* InAl5SbAs5 in P3m1, trigonal, pressure: 4 GPa: DFT-PBEsol median optical transition energy E_med 4.099 eV
* Mn4NiAl5 in P4/mmm, tetragonal, +2% biaxial strain in (100), no Poisson relaxation: PET-OMat-S (machine-learned potential) E_strained − E_unstrained 10.30 meV/atom, ⟨σ_∥⟩ (tension positive) 5.994 GPa
* As2Se3 in C2/m, monoclinic, pressure: 4.5 GPa: HSE06+D3 unit cell dimension a 12.86 Å, cell parameter along the b axis 3.657 Å, cell length c 9.047 Å, theoretical density 6.067 g/cc, ⟨d_NN⟩ 2.472 Å, min. Se–1NN distance 2.414 Å [measured: As2Se3 (C2/m): a = 13.37, b = 3.73, c = 9.31 Å (powder, diffraction, on the paper's own axes); As2Se3 (monoclinic, P21/c) at ambient pressure: density 4.85 g/cm³ (single crystal, 293 K)]
* B1 GaN, -1.5% (110) biaxial strain: DFT-HSE06 calculated band-gap energy 1.93 eV [measured: unstrained GaN (phase not stated): band gap 3.5 eV (direct, at low temperature)]
* Rb3NbO4 in I-42m, tetragonal, +1.5% (100) biaxial strain: vdW-DF-C09 atomic volume 24.0 Å³ per atom
* Sc6InGaAl4N12 in Cm: DFT-r2SCAN calculated band-gap energy 2.80 eV
* β-brass (CuZn) in Pm-3m, cubic, +1.5% biaxial strain in (111), no Poisson relaxation: DFT-PBEsol density of electronic states g(E) within roughly 0.2 eV on either side of the Fermi level 0.248 states/eV per atom, average Fermi velocity 12.88 10⁵ m/s, E_strained − E_unstrained 4.876 meV/atom, ⟨σ_∥⟩ (tension positive) 4.443 GPa
* Kr in P6_3/mmc, hexagonal, pressure: 2 GPa: r²SCAN+D3(BJ) effective mass of electrons 0.40 m0 [measured: Kr (solid, Fm-3m) at ambient pressure: electron mass 0.5 m_e (from Wannier series of methyl iodide impurity, impurity absorption spectra)]
* ordered Sn0.5Si0.5N in Ima2, orthorhombic, pressure: 20 GPa: PET-OMat-S+D3(BJ) (machine-learned potential) atomic volume 11.2 Å³ per atom
* Au2CdGeS4 in Pmn2_1, orthorhombic, +1.6% (100) biaxial strain: PET-OMat-S (machine-learned potential) atomic volume 25.8 Å³ per atom
* FeCuGe in Cmcm, orthorhombic: HSEsol calculated band-gap energy 0.00 eV
* Ba2UMnS6 in Fm-3m: SevenNet-0 (machine-learned potential) atomic volume 25.0 Å³ per atom
* CrMo2SiN2 in P4mm, tetragonal: DFT-r2SCAN unit cell dimension a 2.871 Å, cell length c 7.951 Å, theoretical density 7.600 g/cc, ⟨d_NN⟩ 2.137 Å
* ScIn2Ga2N5 in Imm2, orthorhombic: PET-OMAD-S (machine-learned potential) atomic volume 13.5 Å³ per atom
* antiperovskite Lu3AlC, using the Lu3TlC cell parameters: DFT-PBEsol lowest ω_opt(Γ) (< 0 if imaginary) 78.84 cm-1
* MnHgF2 in C2/m, monoclinic, +3% (001) biaxial strain: DFT-PBEsol (remark: doubtful) E_strained − E_unstrained 8.981 meV/atom
* Sc2HfZr2Co2 in P1, triclinic, uniaxial strain ∥ [100]: +1%: DFT-HSE06 calculated band-gap energy 0.00 eV
* Ta4SiC2P in P-6m2, hexagonal: DFT-r2SCAN density of electronic states g(E) within roughly 0.2 eV on either side of the Fermi level 0.239 states/eV per atom
* MoO3-II in P21/m: EV93 strong optical absorption onset E_onset at 10 μm⁻¹ 3.132 eV, reflectance R at λ = 589 nm 22.06 %, n at 589 nm 2.772, 589 nm extinction coefficient 0.000, n at 193 nm 1.637, 193 nm extinction coefficient 0.951 [measured: MoO3 (Pnma): refractive index 2.3]
* Cs3K3As2 in R-3m: DFT-r2SCAN calculated band-gap energy 0.00 eV
* AmO2 in Fm-3m, cubic, +2.25% biaxial strain in (001), no Poisson relaxation: DFT-r2SCAN (remark: doubtful) calculated band-gap energy 0.00 eV
* Ga2AlNAs2 in P3m1, trigonal: DFT-r2SCAN atomic volume 18.8 Å³ per atom
* VReFe4 in F-43m, cubic, +2% (001) biaxial strain: DFT (LDA) magnetization M 0.52 μB/atom
* Cr2Mn3Al in P4/mmm, tetragonal, pressure: 2.5 GPa: DFT-r2SCAN (V − V_0)/V_0 -0.961 %